How well do first-principles methods describe CeRuSi3 (I4mm)?

Band gap
- calculated, r2SCAN+SOC: 0.00 eV
- calculated, PBEsol: 0.00 eV
- calculated, v2-sregTM: 0.00 eV
- calculated, HSE06: 0.00 eV
- calculated, r2SCAN: 0.00 eV
- expt.: 0 eV (a metal, no gap)

Lattice constant a
- calculated, r2SCAN: 4.173 Å
- expt.: 4.216 Å (single crystal, 300 K, single-crystal X-ray diffraction)

Lattice constant c
- calculated, r2SCAN: 9.945 Å
- expt.: 9.927 Å (single crystal, 300 K, single-crystal X-ray diffraction)
- expt.: 9.92 Å (tetragonal BaNiSn3 type, powder X-ray diffraction)